According to HSE06 hybrid DFT, Au1 Cu3 Zn4 in #123 (using the Pt<sub>3</sub>AuZn<sub>4</sub> cell parameters) has a theoretical band gap of 0.00 eV.
According to r2SCAN+D3(BJ), ε-InSe in #187 (+2.25% [1-100]/[0001] shear strain) has a theoretical band gap of 0.82 eV. Experiment gives unstrained InSe (P-6m2) a band gap of 1.31 eV (4 K, near-band-edge photoluminescence peak).
At the vdW-DF level, ordered Cs<sub>0.5</sub>Rb<sub>1.5</sub>Se in #115 (using the CsRb<sub>3</sub>S<sub>2</sub> cell parameters) shows a theoretical band gap of 1.74 eV.
At the r2SCAN meta-GGA level, Ag1 K1 Se4 Ta1 Tl1 in #23 shows a theoretical band gap of 2.03 eV.